crystal & space group & system & functional & remark & result & experimental value \\
\hline
In$_6$AlAs$_5$Sb$_2$ & P1 & neutral Cu interstitial, supercell size: 28 atoms & PBEsol & - & theoretical E$_{gap}$ (HOMO-LUMO) 0.000 eV & - \\
MgNi$_2$Al intermetallic & Fm$\bar{3}$m & (1 1 0) facet, 8.3 Å thick & HISS & doubtful: it includes the strain energy of another functional's geometry & surface energy per unit area 1.47 J/m2 & - \\
Rb$_2$TeCl$_2$Br$_4$ & I4/m & substitutional Sb on the Te site, 1 in every 4 substituted & r2SCAN & - & net μ$_{spin}$ per cell 1 Bohr magnetons; largest atomic spin magnetic moment 0.183 Bohr magnetons & - \\
antifluorite Mg$_2$Ge & - & substitutional Y on the Mg site, 1 in every 32 substituted & optB86b-vdW & - & theoretical largest energy gap near the Fermi level 0.317 eV; theoretical E$_{gap}$ (HOMO-LUMO) 0.000 eV & undoped Mg2Ge (Fm-3m): band gap = 0.54 eV (polycrystal) \\
ordered PtCoSi$_{0.5}$Ge$_{0.5}$ & P4mm & - & HSE06 & doubtful: the cell isn't fully relaxed & formation energy -0.43 eV/atom & - \\
ordered W$_{0.5}$Mo$_{0.5}$Si & P4mm & substitutional Hf on the Mo site, 1 in every 8 substituted & PBEsol & - & substitution energy 0.59 eV & - \\
TaIr$_3$ intermetallic & R$\bar{3}$m & (0001) facet, 4.5 Å thick & r2SCAN & - & mean nearest-neighbor separation 2.583 angstrom; separation of the film's two opposite outermost atomic planes 2.094 angstrom; smallest interatomic separation 2.583 angstrom & - \\
HfTiNbMn3 & I4/mmm & - & BEEF-vdW & - & near-Fermi-level density of states (DOS, window half-width ≈ 0.4 eV) 0.993 states/eV per atom; spin polarization near the Fermi level -35.83 %; largest atomic spin magnetic moment 0.890 Bohr magnetons & - \\
(1 1 1)-oriented Mn surface & Pm$\bar{3}$n & 6.6 Å thick & PBEsol & doubtful & near-Fermi-level density of states (DOS, window half-width ≈ 0.2 eV) 1.105 states/eV per atom; spin polarization near the Fermi level 1.89 %; largest atomic spin magnetic moment 3.421 Bohr magnetons & - \\
Mg$_2$Y$_3$ intermetallic & P4/mmm & (1 0 1) facet, 10.9 Å thick & HSE12s & - & theoretical E$_{gap}$ 0.00 eV & - \\
2H-NbTe$_2$ & - & neutral Te-on-Nb antisite defect, 24-atom simulation cell, Te-rich chemical potentials & r²SCAN+D3(BJ) & - & E$_{form}$ 1.38 eV & - \\
Sc4GaGeC2 & P-6m2 & (11-20) surface, 4.9 Å film & r²SCAN+SOC & - & theoretical E$_{gap}$ 0.00 eV & - \\
La$_6$GeTe$_3$S$_2$ & C2/m & - & PBEsol & - & formation energy -1.72 eV/atom & - \\
ordered HfTa$_{0.5}$Nb$_{0.5}$CrN$_3$ & C2 & - & PBEsol & - & formation energy -1.17 eV/atom & - \\
Pt7Cu & Fm-3m & Ge substituting for Cu, 1 in 4 & r²SCAN+SOC & - & near-Fermi-level density of states (DOS, window half-width ≈ 0.4 eV) 1.023 states/eV per atom & - \\
ordered W$_{0.6}$Mo$_{0.4}$S$_2$ & - & neutral W-on-Mo antisite defect (site 1 of 2) in a sheet, supercell size: 30 atoms & HSE06 & - & theoretical largest energy gap near the Fermi level 2.295 eV; theoretical E$_{gap}$ (HOMO-LUMO) 2.295 eV & - \\